Within GGA-PBEsol, PtS2Se2Sn [P2/m] is found to have a calculated smallest direct gap of 0.540 eV. rutile (O2Ti) (-1% biaxial strain in the (001) plane) was studied in GGA-PBEsol, where its lowest optical phonon at the zone centre (negative if imaginary) equals 86.37 cm⁻¹, its mean electronic relative permittivity equals 8.008 and its long-wavelength refractive index (mean over directions) equals 2.830. When unstrained O2Ti (P42/mnm) is measured, the electronic permittivity is 6.34 (average over crystal directions). When unstrained O2Ti (rutile, P42/mnm) is measured, the refractive index is 2.616 (at 589 nm, lower of two principal indices). Within revPBE, Cl6KNb [I-4m2] (remark: doubtful: it includes the strain energy of another functional's geometry) is found to have an energy relative to the P21 structure of -2.09 meV/atom. ordered Mg0.5Zn0.5O [P3m1] (at 10 GPa) was studied in r²SCAN, where its calculated band gap equals 2.48 eV. Experimentally, Mg0.5Zn0.5O (alloy, P63mc) has a band gap of 4.5 eV (film). ordered TiTa0.5Nb0.5Co4 [R3m] (+4.5% uniaxial strain along [11-20]) was studied in GGA-PBE (remark: doubtful: the average over energy may be far from the value at the Fermi level itself, and can even change the other way), where its density of states within about 0.4 eV of the Fermi level equals 1.390 states/eV per atom. Ga5AlN6 [Pm] was studied in GGA-PBEsol, where its calculated smallest direct gap equals 2.037 eV. Within GGA-PBE, ordered Rb0.5Li0.5Au [P4/mmm] (at 8 GPa) (remark: doubtful) is found to have a mean Fermi velocity of 5.436 10⁵ m/s. Within r²SCAN, Ba2O6ScTa [Pmm2] (+3% uniaxial strain along [100]) is found to have a longest distance from Ba to its first shell of neighbours of 3.079 Å and a mean transverse strain of -0.733 %. Within PET-OMat-S (machine-learned potential), CdO2SeV [P4/mmm] is found to have a volume of 15.7 Å³/atom. C3Pb2Si3Sn2 [R3m] (at 12 GPa) was studied in LDA, where its lattice constant a equals 3.125 Å, its lattice constant c equals 56.08 Å, its density equals 8.108 g/cm³, its mean distance to the nearest neighbour equals 2.175 Å, its shortest distance from C to its first shell of neighbours equals 1.802 Å and its longest distance from C to its first shell of neighbours equals 2.022 Å. CNZr2 [P4mm] was studied in RPBE, where its density of states within about 0.4 eV of the Fermi level equals 0.260 states/eV per atom. Within PBE+D3(BJ), ordered InSe0.75S0.25 [P3m1] (-1% biaxial strain in the (0001) plane) is found to have a calculated band gap of 0.62 eV. CGeSiSn [Pmn21] (+3% uniaxial strain along [100], other dimensions held) was studied in rSCAN, where its density of states within about 0.2 eV of the Fermi level equals 0.266 states/eV per atom. ordered Sc0.5In0.5N [P4/mmm] (+1% uniaxial strain along [001]) was studied in r²SCAN, where its energy relative to the unstrained cell equals 0.880 meV/atom and its uniaxial stress, positive in tension equals 2.302 GPa. Within GGA-PBE, zincite (OZn) is found to have a volume of 12.4 Å³/atom. Experiment gives it a volume of 11.90 Å³/atom (293 K, diffraction). Within GGA-PBE, Li2ClBr [R-3m] (+0.75% shear strain between [1-100] and [0001]) is found to have an energy relative to the unstrained cell of 0.053 meV/atom and a shear stress of 0.121 GPa. Within LDA, wurtzite CdS [P63mc] (+1% biaxial strain in the (10-10) plane) is found to have a volume of 23.9 Å³/atom. When unstrained CdS (P63mc) is measured, the volume is 25.12 Å³/atom (diffraction). ordered GaP0.5As0.5 [Cm] (+4.5% biaxial strain in the (001) plane) was studied in HSE06@PBE, where its calculated band gap equals 0.74 eV. When unstrained GaP0.5As0.5 (alloy, F-43m) is measured, the band gap is 2.05 eV. Within SevenNet-0+D3(BJ) (machine-learned potential), ordered Mg0.4Cd0.2Zn0.4O [R3m] (+2% uniaxial strain along [11-20]) is found to have an energy relative to the unstrained cell of 1.408 meV/atom and a uniaxial stress, positive in tension of 1.730 GPa. Within RPBE, AlLaNbO6Pb [F-43m] (-4.5% biaxial strain in the (001) plane) is found to have a density of states within about 0.2 eV of the Fermi level of 0.443 states/eV per atom. Within GGA-PBEsol, a 2D sheet of InSbTe3 (on the lattice of BiSbTe3) (remark: doubtful) is found to have an ionization energy of 4.96 eV. NaSb [P63/mmc] was studied in MS2 (remark: doubtful), where its mean Fermi velocity equals 3.583 10⁵ m/s. Ge11Si [P3m1] was studied in vdW-DF-cx (remark: doubtful: it includes the strain energy of another functional's geometry), where its energy of formation equals 0.02 eV/atom. ordered Mg0.375Cd0.625O [Pm] (on the lattice of Mg3Zn5O8) was studied in GGA-PBEsol, where its calculated smallest direct gap equals 0.572 eV.